- UNpTi (#187): r²SCAN largest site-resolved magnetic moment 2.04 μB, spontaneous magnetization 0.00 T, absolute value of the spin polarization at E$_F$ 0.00 %
- Sc$_8$O$_7$N (311) surface (#225): r²SCAN surface energy γ 1.4 J/m²
- Ca$_4$YScN$_4$ (#156): r²SCAN density 3.07 g cm⁻³, formation energy ΔE$_{cp}$ relative to the most competing phases 60 meV per atom, cohesive energy of the solid 4.87 eV per atom, total density of states (TDOS) at E$_F$ 0.14 per eV per atom
- Ba$_2$CeS$_4$ (#55): strained cells' levels (r2SCAN, without spin-orbit coupling) electron deformation potential 0.4 eV
- Ag$_4$CdSi$_2$Te$_7$ (#5): HSE06 calculated minimum vertical gap between the valence and conduction bands 1.17 eV
- Sc$_6$SbS$_4$ (#63): r²SCAN bulk modulus B$_0$ 92 GPa
- GaAlSi2As2 (P3m1): an optimally tuned hybrid (PBE-based, with a spin-orbit correction) calculated E$_g$^dir − E$_g$ (optimally tuned hybrid) 0.35 eV
- Na5Ca2N (R-3m): r²SCAN atomic volume 32 Å³/atom
- CuScO$_3$ (#62): r2SCAN+U density 5.30 g cm⁻³, formation energy ΔE$_{cp}$ relative to the most competing phases 103 meV per atom
- Ti2TaNbO8 (P1): r2SCAN+U ΔH$_f$ -3.2 eV per atom
- AgAlAs2Na2 (Ibam): HSE06 calculated E$_{gap}$ 1.1 eV
- SrCuF$_4$ (#140): r2SCAN+U bulk modulus B$_0$ 75 GPa
- Ag7TlSe (P4/nmm): r2SCAN+rVV10 atomic volume 20 Å³/atom
- TmAgPo$_2$ (#164), carriers: holes: a model fitted to full electron-phonon transport (PBEsol, on bands fitted to HSE06's) peak thermoelectric power factor for hole doping 22 μW/(cm K²)
- NiIr$_2$O$_6$ (#136): Meep, on r2SCAN wire-grid polarisation extinction ratio for 193 nm light 31.4 dB, WGP transmittance at 193 nm 27 %
- beryllium phosphide (#198): r2SCAN+rVV10 formation energy ΔE$_{cp}$ relative to the most competing phases 170 meV per atom
- K$_2$Sn$_6$Si$_2$B$_{19}$N$_{19}$(PF$_6$)F$_{21}$ (#143): HSE06 atomic volume 18 Å³/atom
- Rb$_2$HgZn$_2$GeTe$_6$ (#15): r2SCAN+rVV10 density 5.30 g cm⁻³, formation energy ΔE$_{cp}$ relative to the most competing phases 20 meV per atom, cohesive energy of the solid 2.66 eV per atom
- Ca$_3$Al$_2$N$_4$ (#15): HSE06 atomic volume 13 Å³/atom; vs lab value: volume 13.42 Å³/atom (293 K, diffraction)
- Ga$_4$Ge$_2$As$_4$H$_5$BrCl$_4$ (#156): an independent-particle absorption spectrum (r2SCAN, shifted to HSE06's gap) calculated absorption onset relative to the band gap 0.23 eV, birefringence at 589 nm 0.676, refractive index n (λ = 589 nm) 2.62
- RaMg2P2 (P-3m1), temperature: 300: Boltzmann equation in PET-MAD, on a structure that the potential relaxed and DFT didn't Tr(κ$_L$)/3 at room temperature (BTE, ML interatomic potential) 4.20 W/m·K, κ$_{ph}$ at room temperature along the most thermally conductive direction, from the BTE using a machine learning potential (MLP) 5.07 W/m·K, κ$_L$ along the lowest-κ direction at room temperature (MLIP, BTE) 2.47 W/m·K, κ$_{ph}$ anisotropy ratio (max/min, 300 K, MLFF + BTE) 2.05, isotopically pure mean κ$_L$ at room temperature (MLIP, BTE) 4.26 W/m·K, mean ratio of phonon linewidth to phonon frequency at room temperature from the Boltzmann equation with MLIP force constants 1.77 %
- FeNi$_2$BeB$_2$ (001) surface (#42): r²SCAN surface energy γ 2.3 J/m²
- La$_2$Y (#194): PBEsol density 6.18 g cm⁻³, formation energy ΔE$_{cp}$ relative to the most competing phases 12 meV per atom, total density of states (TDOS) at E$_F$ 1.73 per eV per atom
- Cs$_2$GeSbS$_4$I (#4): Meep, on r2SCAN+rVV10 with the gap of HSE06 wire-grid polarisation extinction ratio for 193 nm light 36.7 dB, WGP transmittance at 193 nm 27 %
- Sc3TeSe (P21/m): r²SCAN r.m.s. velocity on the Fermi surface 2.88 10⁵ m/s, a-axis plasma frequency 1.70 eV, b-axis plasma energy ħω_p 2.32 eV, ω$_p$,c 2.12 eV
- iridium ditelluride (#164): rev-vdW-DF2 ΔH$_f$ -0.2 eV per atom
- SbAsS$_3$ (#4): r2SCAN+rVV10 atomic volume 26 Å³/atom
- DyMg$_2$Rh$_3$ (#139): r²SCAN ΔH$_f$ -0.7 eV per atom
- magnesium polonide (01$\bar{1}$8) surface (#166): r²SCAN surface energy γ 0.3 J/m²
- HfTa3Ir4Sn4 (P-43m), (111) surface: r²SCAN surface energy γ 1.9 J/m²
- Ta$_4$C$_3$P (#194): r2SCAN+rVV10 magnetization M 0.0 μB per atom
- orthorhombic calcium titanium oxide (#62): r2SCANh, of the electrons alone, at long wavelengths linear birefringence 0.010, optical refractive index 2.286; vs lab value: size of the birefringence 0.017 (perovskite, at 589 nm), refractive index 2.35 (at 589 nm)